{"compound": "tetragonal ordered CdS₀.₈Se₀.₂", "space_group": "#82", "method": "PET-OMAD-S (machine-learned potential)", "remark": "without LO-TO splitting", "highest Γ-point phonon frequency [1/cm]": 286}
{"compound": "fct PtFe", "system": "[100] axis strained by +3%, remaining dimensions unchanged", "method": "HSE", "electronic density of states near the Fermi level (within about 0.2 eV) [states/eV per atom]": 0.460, "spin polarisation in the vicinity of the Fermi level [%]": -55.03, "maximum local spin moment [Bohr magnetons]": 3.549, "energy difference ΔE with respect to the unstrained lattice [meV/atom]": 12.93, "uniaxial normal stress (compression negative) [GPa]": 8.127, "measured": "PtFe (P4/mmm): ordered moment = 2.8 μB (for Fe, by neutron diffraction, on a bulk sample)"}